Simulation summary

PtTiSi2 (space group P21/m), (001) in-plane biaxial strain of +0.75% by PBEsol => volume 15.4 Å3/atom
Cd2AsBr (space group P3m1) by PBE => volume 33.4 Å3/atom
thiospinel Ir2CuS4 (space group Fd-3m), (001) in-plane biaxial strain of -3% by PET-OMAD-S (machine-learned potential) => volume 16.2 Å3/atom [experiment: unstrained Ir2CuS4 (Fd-3m): volume 17.05 Å³/atom (295 K, diffraction)]
Hf2MoCN2 (space group P3m1) by PET-OMat-S (machine-learned potential) => volume 11.4 Å3/atom
ZnGe3O7 (space group C2) by rigid-ion Morse (force field) => volume 11.3 Å3/atom
B1 hafnium nitride, pressurized to 5 GPa by LDA => volume 10.9 Å3/atom [experiment: HfN (Fm-3m) at ambient pressure: volume 11.53 Å³/atom (diffraction)]
Rh5B4 (space group P63/mmc) by r2SCAN => volume 10.8 Å3/atom [experiment: volume 10.72 Å³/atom (diffraction)]
In2Al4N3Sb3 (space group P3m1) by rVV10 => volume 19.7 Å3/atom
GaIn3P4 (space group P-43m), under uniaxial strain of -1% in the [111] direction by PBEsol => volume 23.8 Å3/atom
Sn2GeSi (space group P-4m2), pressurized to 6 GPa by GFN1-xTB (tight binding) => volume 25.9 Å3/atom
TaWMo4P6 (space group Pmm2) by PET-MAD-S 1.6 (machine-learned potential) => volume 14.7 Å3/atom
zinc germanium nitride (space group P-6m2) by vdW-DF => volume 14.7 Å3/atom [experiment: ZnGeN2 (Pna21): volume 11.40 Å³/atom (diffraction)]
Mn3Ge (space group P63/mmc), (10-10) in-plane biaxial strain of +3.6% by PBE => volume 12.6 Å3/atom
Ru2Si (space group Pnma) by PBEsol => volume 12.9 Å3/atom
ScGe2SbS5 (space group P3m1) by LDA => volume 20.0 Å3/atom
In4Au (space group I4/mmm) by r2SCAN => volume 24.0 Å3/atom
cubic cobalt(II,III) oxide, (111) in-plane biaxial strain of +0.8% by PBEsol => volume 9.1 Å3/atom [experiment: unstrained Co3O4 (Fd-3m): volume 9.43 Å³/atom (301 K, diffraction)]
LaTaO4 (space group Cmc21) by CHGNet 0.3.0 (machine-learned potential) => volume 14.1 Å3/atom [experiment: volume 13.63 Å³/atom (diffraction)]
CZTSe (space group Fmm2) by PBE => volume 24.0 Å3/atom [experiment: Cu2ZnSnSe4 (I-42m): volume 22.93 Å³/atom (diffraction)]
silver chromium disulfide (space group R3m), ISPIN = 1 by PBEsol => volume 15.4 Å3/atom [experiment: AgCrS2 (R3m): volume 18.11 Å³/atom (diffraction)]
Ti2Ag (space group I4/mmm) by r2SCAN => volume 17.1 Å3/atom
Mo3Ag (space group Pm-3m) by LDA => volume 15.0 Å3/atom
Sc2ZnS2Se2 (space group Cmm2) by PBE => volume 26.7 Å3/atom
SiSn (space group Pm-3m) by PET-MAD-S 1.6 (machine-learned potential) => volume 20.8 Å3/atom